Simulation summary

cubic InPtNb in F-43m by PBEsol → volume 20 Å³/atom
monoclinic PdSeO3 in P21/m, -0.8% biaxial strain parallel to (001) by r²SCAN0 → computed smallest direct gap 4.205 eV
rhombohedral Al7As5Sb2 in R3m, at a pressure of 6 GPa by r2SCAN (remark: without LO-TO splitting) → highest zone-center phonon 418 cm-1
Ti2N in P63/mmc by LDA → volume 12 Å³/atom [lab value: Ti2N (I41/amd): volume 12.58 Å³/atom (diffraction)]
tetragonal ordered AlP0.25As0.75 in P-4m2 by PBEsol (remark: without LO-TO splitting) → highest zone-center phonon 426 cm-1
trigonal Cd2Cu2Ba3As4 in P-3m1 by PBEsol → lowest optical phonon at the zone centre (negative if imaginary) 35.51 cm⁻¹
monoclinic Ta2ScLaO8 in C2 by r2SCAN (remark: doubtful) → hole mass (harmonic mean over directions) 2.274 m_e
rhombohedral Zn2Cd2CaTe5 in R3m, ε = +1.5% along [0001], all other strain components zero by HSE06 → computed band gap 1.5 eV
orthorhombic GaSe in Pnnm by evGW0@PBEsol → computed smallest direct gap 2.486 eV [lab value: GaSe (hexagonal layered): smallest direct gap 2.2 eV]
tetragonal AlWNbTi in P4mm by r2SCAN → resistivity times mean free path, ρλ (in the basal plane) 20.88 10⁻¹⁶ Ω m², resistivity times mean free path, ρλ (along c) 30.15 10⁻¹⁶ Ω m²
orthorhombic ordered Cd0.75Zn0.25Se in Amm2 by HSE06 → computed band gap 1.6 eV
rhombohedral InAuSe2 in R-3m by PBEsol → volume 27 Å³/atom